Simulation summary

β-B3Si was studied in hybrid DFT (HSE06), where its calculated width of the largest electronic gap close to EF equals 2.154 eV and its calculated highest occupied to lowest unoccupied eigenvalue gap equals 2.154 eV. When B3Si (Imma) is measured, the band gap is 2.0 eV (diffuse reflectance).
A neutral silicon-on-tin antisite (next to 4 Si) in monoclinic Sn2Ge3Si7 in Pm, No. 6 (24-atom simulation cell) was studied in SCAN, where its calculated width of the largest electronic gap close to EF equals 0.581 eV and its calculated highest occupied to lowest unoccupied eigenvalue gap equals 0.581 eV.